{"formula": "ScInO₃", "sg": "P6₃/mmc", "xc": "GLLB-SC", "calculated smallest direct gap [eV]": 4.535}
{"formula": "HfTiN₂", "sg": "C2/m", "xc": "PET-OMat-S (machine-learned potential)", "formation energy [eV per atom]": -1.78}
{"formula": "Fe₂CuNi₅", "sg": "Pmmm", "case": "ε_biax = -0.5% in the (001) plane", "xc": "DFT-PBE", "longest distance from Cu to its first shell of neighbours [Å]": 2.563, "strain normal to the (001) plane [%]": 0.592}
{"formula": "HfZrWC", "sg": "P-6m2", "case": "-2% uniaxial strain along [0001]", "xc": "DFT (r2SCAN)", "density of states within about 0.2 eV of the Fermi level [states/eV per atom]": 0.787, "energy relative to the unstrained cell [meV/atom]": 5.315, "uniaxial stress, positive in tension [GPa]": -5.176}
{"formula": "Ta₃Zr₂C₅", "sg": "I4/mmm", "xc": "PET-MAD-S 1.6 (machine-learned potential)", "volume [Å³ per atom]": 11.9}
{"formula": "Pd₆Ge₂Si", "sg": "P6̄", "case": "ε_biax = -2.4% in the (0001) plane", "xc": "DFT (r2SCAN)", "density of states within about 0.2 eV of the Fermi level [states/eV per atom]": 0.215, "energy relative to the unstrained cell [meV/atom]": 7.639, "mean in-plane stress, positive in tension [GPa]": -3.609}
{"formula": "K₂Zn₃P₂Br₂", "sg": "Ima2", "case": "+3% [001]/[100] shear strain", "xc": "HSE06@PBE", "calculated band gap [eV]": 2.95}
{"formula": "Mn₂CoAgSb₂", "sg": "R3m", "xc": "PET-OMat-S (machine-learned potential)", "lowest optical phonon at the zone centre (negative if imaginary) [cm⁻¹]": 70.55}
{"formula": "YIn₂AlO₆", "sg": "R3", "xc": "DFT-PBEsol", "electron effective mass [electron masses]": 0.30}
{"formula": "Au₂AlPbO₄", "sg": "P6̄m2", "case": "ε_biax = +2% in the (0001) plane", "xc": "DFT-PBE", "volume [Å³ per atom]": 14.6}
{"formula": "rutile GeO2", "sg": "P42/mnm", "xc": "DFT-PBE", "remark": "doubtful", "shear modulus (Hill average) [GPa]": 122.2, "Young's modulus (Hill average) [GPa]": 305.0, "elastic constant C11 [GPa]": 256.2, "elastic constant C12 [GPa]": 139.9, "elastic constant C13 [GPa]": 151.6, "expt.": "shear modulus 150.8 GPa (rutile structure, 298 K, isotropic average), Young's modulus 378 GPa (tetragonal, isotropic average), C11 337.2 GPa (single crystal, ultrasonics), C12 188.2 GPa (single crystal, ultrasonics), C13 187.4 GPa (rutile structure, 298 K)"}
{"formula": "Co₂PtNiSi₄", "sg": "Pm", "case": "ε_biax = -1% in the (001) plane", "xc": "DFT-PBEsol", "longest distance from Pt to its first shell of neighbours [Å]": 2.820, "strain normal to the (001) plane [%]": 0.929}